Computed values

AcBa2N2 [P-3m1]
functional: DFT-PBEsol
resistivity at 300 K of a square wire 8 nm wide: 98.6 μΩ cm

Ru2NbTi [P4/mmm]
functional: DFT-PBEsol
volume: 14.8 Å³/atom

MgRbSb [P6_3/mmc], temperature: 300
functional: PET-MAD, anharmonic (SCPH), on a structure that the potential relaxed and DFT didn't
lowest static frequency in the superlattice at 300 K by SCPH in a learned potential: 26 cm⁻¹
static frequency of the softest mode that doubles the cell at 300 K by SCPH in a learned potential: 26 cm⁻¹
anharmonicity σ at 300 K by SCPH in a learned potential: 0.25
vibrational free energy at 300 K by SCPH in a learned potential: -54.2 meV per atom
temperature from which it is stable by SCPH in a learned potential: 0.0 K

Sm4O4Se3 [Amm2]
functional: DFT-r2SCAN
volume: 19.3 Å³/atom
experimental value: volume = 19.02 Å³/atom (293 K, diffraction)